DFT results

Compound  Space group  Case  Theory  Remark  Result  observed
Mg6S5Se  R3m  -  DFT-r2SCAN  -  volume 23.2 Å³/atom  -
orthorhombic CaO<sub>3</sub>Zr  Pnma, orthorhombic  -0.8% [010] uniaxial strain  rigid-ion Morse (force field)  -  volume 12.9 Å³/atom  unstrained CaO3Zr (Pnma): volume = 12.87 Å³/atom (diffraction)
PTa<sub>2</sub>  I4/mcm, tetragonal  -  DFT-r2SCAN  -  energy of formation -0.67 eV/atom  -
BiFTe  P3m1, trigonal  -  mBJ  -  onset of strong absorption (10 per μm) 2.442 eV; reflectance at 589 nm 33.75 %; refractive index at 589 nm 3.763; extinction coefficient at 589 nm 0.183; refractive index at 193 nm 0.770; extinction coefficient at 193 nm 1.513  -
O  Cmcm  started as P-1  rVV10  -  shear modulus (Hill average) 6.65 GPa; Young's modulus (Hill average) 17.68 GPa; energy relative to the Cmcm structure 0.00 meV/atom; Poisson's ratio (Hill average) 0.330  -
Al<sub>6</sub>Co<sub>4</sub>NiRh  Imm2, orthorhombic  +1% [001] uniaxial strain  PET-OMat-S (machine-learned potential)  -  energy relative to the unstrained cell 0.836 meV/atom; uniaxial stress, positive in tension 2.235 GPa  -
CrNZr<sub>2</sub>  P6<sub>3</sub>/mmc, hexagonal  -  DFT-HSE06  not the ground state; doubtful: it includes the strain energy of another functional's geometry  energy of formation -0.73 eV/atom  -
CaO<sub>6</sub>PPd  P312, trigonal  -2.4% (0001) biaxial strain  DFT-r2SCAN  -  volume 11.1 Å³/atom  -